When Bi2Pt (Pa-3) is measured, the volume is 25.08 Å³/atom (diffraction).
Q: What does r2SCAN give for Bi2Pt (Fm-3m)?
A: The volume is 26.4 Å^3/atom.

Task: estimate the PET-MAD-S 1.6 (machine-learned potential) result for TaAl (I4_1/amd).
Answer: volume 16.5 Å^3/atom

Task: estimate the LDA result for Sc3CoAl3Sn2 (P-62m).
Answer: volume 17.9 Å^3/atom

Q: What does rev-vdW-DF2 give for N (P6_3/mmc) (external pressure of 1.5 GPa)?
A: The volume is 17.2 Å^3/atom.